DFT results

- CsZr3F13 [R-3m], (0001) surface: r2SCAN+rVV10 γ_surf 0.2 J m-2
- CaAlC2 [C2/m]: r2SCAN+rVV10 computed Eg (direct) 1.82 eV
- RbLi(NO3)2 [P212121]: DFT (r2SCAN) mean atomic volume 14 Å³ per atom
- LaTa5N4 (lanthanum tantalum nitride) [C2/m]: DFT (r2SCAN) mean atomic volume 15 Å³ per atom
- intermetallic ZrTiMn3Ni [R3]: DFT (r2SCAN) highest magnetic moment on any atom 3.18 μ_B, net magnetization 0.41 T, magnitude of the spin polarization at the Fermi level 14 %
- intermetallic MnBe4Al [P-6m2]: DFT (r2SCAN) net magnetization 0.0 Bohr magnetons per atom
- Na3AlF6 [P21/c]: DFT (r2SCAN) shear modulus μ 32 GPa, tensile modulus 81 GPa [lab value: shear modulus 27 GPa (polycrystal, 99.5% dense, resonance frequency and static compression), Young's modulus 68 GPa (polycrystal, 99.5% dense, resonance frequency and static compression)]
- Li4Cu5O10 (lithium copper oxide) [C2/m]: DFT (r2SCAN) E_form -1.1 eV atom⁻¹